Experiment gives LiCl (Fm-3m) a band gap of 9.4 eV (rock salt, mostly low-temperature values). When rock salt LiCl (start: r²SCAN) is calculated with GW (G0W0@r2SCAN), the calculated bandgap is 9.66 eV. When LaAcCl$_{4}$F$_{2}$ (P$\bar{6}$m2) is calculated with r2SCAN+rVV10, the V/N is 24.8 Å³ per atom. When Li2Mo3S4 (R-3) is calculated with B3LYP, the total magnetic moment per atom is 0.00 μB/atom. In experiments on CsYZnSe3 (Cmcm), the band gap is 2.41 eV ((010) face, optical). We ran DFT-HSE06 on CsYZnSe$_{3}$ (Cmcm) and found that its calculated bandgap is 3.05 eV. When RbTl$_{3}$Br$_{4}$ (Pm$\bar{3}$m) is calculated with DFT-r2SCAN, the V/N is 38.2 Å³ per atom. We ran DFT-r2SCAN on SrPd2Al2 (I4/mmm) and found that its solar-weighted absorptance of a planar surface is 25 %, its negative of the ratio of the real to the imaginary part of the permittivity at 633 nm is 1.78, its R(633 nm) is 78 %, its light transmittance τ$_{v}$ of a layer of thickness 10 nm under daylight illumination is 50 %, its variation of reflectance R with polarisation at 633 nm is 0 points and its ratio of the second-largest to the largest principal plasma energy is 1. When Mg2P (Fm-3m) is calculated with DFT-PBEsol, the V/N is 20.1 Å³ per atom. When Yb$_{2}$PdAg$_{2}$Zn$_{4}$ (P1) is calculated with DFT-r2SCAN, the V/N is 17.8 Å³ per atom. We ran DFT-r2SCAN on K$_{4}$PdH$_{4}$Te (I4/mmm) and found that its enthalpy of formation is -0.57 eV atom⁻¹. When NaMgPb (P$\bar{6}$2m) is calculated with DFT-PBE, the total magnetic moment per atom is 0.00 μB/atom. We ran r2SCAN+rVV10 on Rb3CuS2 (R-3c) and found that its V/N is 33.5 Å³ per atom. When InTeI (P2$_{1}$/c) is calculated with DFT-HSE06, the calculated direct gap E$_{g}$^dir is 2.30 eV. We ran DFT-r2SCAN on ZrTi$_{3}$Sn$_{2}$C$_{2}$ (P3m1) and found that its density is 6.58 g/cm3, its E$_{compound}$ − E$_{competing}$ phases is 24 meV atom⁻¹, its atomization energy per atom is 5.98 eV atom⁻¹ and its DOS at E$_{F}$ is 0.48 per eV per atom. We ran DFT-r2SCAN on Ti$_{3}$Pt$_{5}$ (Ibam) and found that its total magnetic moment per atom is 0.00 μB/atom. Experimentally, HoBi (Fm-3m) has a formation enthalpy of -224 kJ/mol (powder, 298 K, high-temperature direct synthesis calorimetry). We ran DFT-r2SCAN on HoBi (Fm$\bar{3}$m) and found that its enthalpy of formation is -1.08 eV atom⁻¹. We ran AMSET (r2SCAN's bands fitted to HSE06's, with spin-orbit coupling) on PdCl$_{2}$ (C2/m) (temperature: 300, bands: hse06, carriers: holes, doping: 19) and found that its fraction of hole scattering due to polar phonons in the pure crystal at 300 K is 72 %, its polar optical phonon scattering rate of holes in the pure crystal at 300 K is 41.3 per ps and its S (AMSET, p = 10¹⁹ cm⁻³, T = 300 K) is 388 uV/K.